Calculated properties

DFT-r2SCAN gives magnesium nickel phosphide (Mg2Ni3P) in R-3m a volume per atom of 13 Å3/atom.
DFT-r2SCAN predicts that intermetallic Ba2PtAg in Pmmn has a volume per atom of 33 Å3/atom.
DFT-PBEsol predicts that intermetallic ErCuHg2 in F-43m has a volume per atom of 19 Å3/atom.
Measurements on LiIr3 (Imm2) find a volume of 13.57 Å³/atom (diffraction). DFT-PBE gives intermetallic LiIr3 in Imm2 a volume per atom of 14 Å3/atom.
DFT-r2SCAN predicts that YNi2Si in Pnma has a volume per atom of 15 Å3/atom.
r2SCAN+U predicts that thallium chromium vanadium oxide (TlCrVO7) in P1 has a volume per atom of 16 Å3/atom.
BEEF-vdW predicts that Gd2LuO4I in Imm2 has a volume per atom of 20 Å3/atom.
In the lab, ZrSnS3 (Pnma) shows a volume of 23.63 Å³/atom (295 K, diffraction). DFT-PBEsol predicts that ZrSnS3 in Pnma has a volume per atom of 23 Å3/atom.
DFT-r2SCAN gives DyRu2CP in Cmcm a volume per atom of 14 Å3/atom.
DFT-r2SCAN gives lithium barium calcium hydride (Li2BaCaH6) in Fm-3m a volume per atom of 11 Å3/atom.
DFT-r2SCAN predicts that intermetallic Pt3Ga7 in Im-3m has a volume per atom of 17 Å3/atom.
DFT-r2SCAN predicts that intermetallic CaMgNi in P-62m has a volume per atom of 21 Å3/atom.
BEEF-vdW gives Sc4MgNi2Pd2 in I4/mmm a volume per atom of 18 Å3/atom.
DFT-r2SCAN predicts that PbZrF6 (lead hexafluorozirconate) in Cmme has a volume per atom of 14 Å3/atom.
Measurements on Na2MoO4 (Fd-3m) find a volume of 13.50 Å³/atom (298 K, diffraction). DFT-r2SCAN predicts that Na2MoO4 in Fd-3m has a volume per atom of 13 Å3/atom.
DFT-r2SCAN gives intermetallic NiCu2Zn3 in P-3m1 a volume per atom of 12 Å3/atom.
r2SCAN+rVV10 predicts that calcium magnesium chloride (CaMgCl4) in P2/m has a volume per atom of 25 Å3/atom.
DFT-r2SCAN gives BeSiN2 (beryllium silicon nitride) in Pna21 a volume per atom of 8 Å3/atom.
DFT-r2SCAN gives nickel indium antimonide (Ni6InSb) in P4/mmm a volume per atom of 13 Å3/atom.
HSE06+D3 predicts that ZrS2Cl2 in P21/c has a volume per atom of 24 Å3/atom.
DFT-r2SCAN predicts that intermetallic LiMo2Ni6 in Immm has a volume per atom of 12 Å3/atom.
DFT-r2SCAN predicts that Sr3GeO5 in P63mc has a volume per atom of 17 Å3/atom.
DFT-PBE gives intermetallic RePt in Pmma a volume per atom of 15 Å3/atom.
r2SCAN+rVV10 predicts that bismuth telluride (BiTe2) in C2/m has a volume per atom of 35 Å3/atom.